Calculated properties

[MACE-MPA-0 (machine-learned potential)] Sc₄SiTe₃ (space group Pm-3m): incompressibility = 62 GPa
[DFT-HSE06] Pt5Al3 (space group Pbam): DOS within ~0.4 eV of EF = 0.228 states/eV per atom
[DFT-PBEsol] MgCd5Se6 (space group R3): enthalpy of formation = -0.7 eV per atom
[DFT-PBEsol] Ge₇Si₂C₃ (space group Cm): DOS within ~0.4 eV of EF = 0.092 states/eV per atom
[OFR2] Ni (space group Fm-3m), -1.5% uniaxial strain along [111]: cell volume per atom = 10 Å3/atom [expt.: unstrained Ni (Fm-3m): volume = 10.94 Å³/atom (293 K, diffraction)]
[DFT-r2SCAN] PdK₂H₆ (space group Fm-3m): theoretical minimum vertical band gap = 3.870 eV
[PET-OMat-S (machine-learned potential)] Cd8Mg2SeSTe8 (space group P1), at 6 GPa: cell volume per atom = 30 Å3/atom
[r2SCAN+rVV10] cubic NbCaO₃: cell volume per atom = 13 Å3/atom